Calculated properties

InGaAl3Sb5 (Cm) (+0.8% biaxial strain in the (001) plane) was studied in DFT-PBEsol, where its volume equals 30.4 Å³/atom.

Within DFT-HSE06, La1 Lu1 S3 (Pnma) is found to have a volume of 24.4 Å³/atom.

Ir1 Ru3 (C2/m) was studied in DFT-r2SCAN, where its volume equals 13.8 Å³/atom.

Nb10 Pb7 (P-31m) ((0001) plane strained biaxially by -1.6%) was studied in DFT-PBEsol, where its volume equals 20.4 Å³/atom.

Nb1 Pd8 W1 (P4/m) was studied in DFT-PBEsol, where its volume equals 14.7 Å³/atom.

As1 Cs2 F6 K1 (Fm-3m) was studied in DFT-PBEsol, where its volume equals 19.5 Å³/atom.

Within MACE-MPA-0 (machine-learned potential), Ge1 Pt3 Y1 (P4mm) is found to have a volume of 18.7 Å³/atom.

ordered Ga0.625Al0.375P0.625As0.375 (Pm) was studied in DFT-PBEsol, where its volume equals 21.4 Å³/atom.

In4 Ni3 Pd1 Sr4 (Pm) ((010) plane strained biaxially by +2%) was studied in DFT-PBEsol, where its volume equals 23.2 Å³/atom.

SnGeSe2 (C2/m) (-2% uniaxial strain along [0001]) was studied in DFT-r2SCAN, where its volume equals 24.5 Å³/atom.

Within PET-MAD-S 1.6+D3(BJ) (machine-learned potential), C4H10N4O2 (P21/c) is found to have a volume of 7.9 Å³/atom. As measured, it has a volume of 8.16 Å³/atom (173 K, diffraction).

Within PET-OMAD-S (machine-learned potential), ordered Ga0.5Al0.5P0.25As0.75 (P3m1) (uniaxially strained by +2% along [0001]) is found to have a volume of 22.4 Å³/atom.

Within DFT-PBEsol, Ga4 Sc1 V2 (I4/mmm) is found to have a volume of 15.0 Å³/atom.

Within DFT-PBEsol, Ba1 Cl1 Te1 (C2/m) is found to have a volume of 32.8 Å³/atom.

Ti4CoCu3 (I4mm) (+1.6% biaxial strain in the (001) plane) was studied in DFT-r2SCAN, where its volume equals 14.0 Å³/atom.

Within MACE-MPA-0 (machine-learned potential), As1 Ni3 Sr4 (Pmm2) is found to have a volume of 26.8 Å³/atom.

ordered AlSb0.6As0.4 (C2) was studied in DFT-PBEsol, where its volume equals 26.6 Å³/atom.

As1 Cu1 Nb6 P1 (P-6) ((0001) plane strained biaxially by +1.2%) was studied in PET-MAD-S 1.6 (machine-learned potential), where its volume equals 16.7 Å³/atom.

Within DFT-r2SCAN, As2 Ga3 N1 (Imm2) is found to have a volume of 18.3 Å³/atom.

Within DFT-HSE06, Ni2CuSn4 (R-3m) is found to have a volume of 18.6 Å³/atom.

Ni2Ag2Cu3Al3 (Cm) (at 12 GPa) was studied in DFT-PBEsol, where its volume equals 12.7 Å³/atom.

Ca1 Co1 F5 (C2/m) was studied in SevenNet-0 (machine-learned potential), where its volume equals 14.7 Å³/atom.

Within DFT-r2SCAN, GdCoGe3 (Pmn21) is found to have a volume of 18.1 Å³/atom.

ordered Mg0.5Hg0.5S0.875Se0.125 (P3m1) was studied in PET-OMat-S+D3(BJ) (machine-learned potential), where its volume equals 24.5 Å³/atom.